Computed values

* AgPbCl3 in R3c, #161: r²SCAN+rVV10 magnetic moment 0.0 μB/atom
* SrPd2Ge2 in I4/mmm, #139: r²SCAN+rVV10 formation energy -0.7 eV/atom
* Cs2NiSb2 in Cmcm, #63: DD-r²SCANH with spin-orbit coupling calculated band gap 1.4 eV
* beta-ditantalum nitride: DFT (r2SCAN) magnetic moment 0.0 μB/atom
* LiAuC2 in P-6m2: r²SCAN+D4 density 5.98 g/cm³, energy above competing phases 473 meV/atom
* TlInCl2 in Pmma, #51: r²SCAN+rVV10, averaged at 300 K mean hole mass 0.36 mₑ
* CsBaBi in Pnma, #62: r²SCAN+rVV10 volume 49 Å³/atom
* Hg2Ta2SeS3 in Pc, #7, wavelength: 1016, thickness: 10: r²SCAN+rVV10 redness a* 3, yellowness b* -8, chroma C* 9, share of sunlight that a flat surface absorbs 62 %, transmittance of daylight through a film 10 nm thick 68 %, width of the hyperbolic range of photon energy 0.54 eV
* NaHoS2 in R-3m, #166: r²SCAN+rVV10 (remark: 4f moments left out) magnetic moment 0.0 μB/atom
* calcite (calcium carbonate): hybrid DFT (HSE06) electronic permittivity 2.52, lowest optical vibration at Γ 114 cm⁻¹, highest vibration at Γ, with the longitudinal shift 1604 cm⁻¹ [measured: electronic permittivity = 2.182 (calcite, along c, extrapolated from visible refractive index, refractive index dispersion)]
* HfRe2Si in Fm-3m: DFT (r2SCAN) calculated band gap 0.0 eV
* NaAlV2O7 in P21/c, #14: DFT (r2SCAN) (remark: without LO-TO splitting) highest zone-center phonon 1030 cm-1
* In2NbS2 in R3m, #160: optB88-vdW density 5.65 g/cm³, states at Fermi level 0.29 per eV per atom
* ThRhP in P63/mmc, #194: DFT (r2SCAN) density 10.27 g/cm³, energy above competing phases -41 meV/atom, cohesive energy 6.36 eV/atom, states at Fermi level 0.36 per eV per atom
* silver telluride (Ag2Te) in Cmcm, #63: hybrid DFT (HSE06) calculated least direct gap 1.20 eV, calculated band gap with spin-orbit coupling 1.19 eV, density 6.70 g/cm³, energy above competing phases 26 meV/atom [measured: Ag2Te (P21/c): band gap = 0.06 eV; Ag2Te (hessite, P21/c): density = 8.5 g/cm³]
* LaAu2Al in Fm-3m: DFT (r2SCAN) formation energy -0.6 eV/atom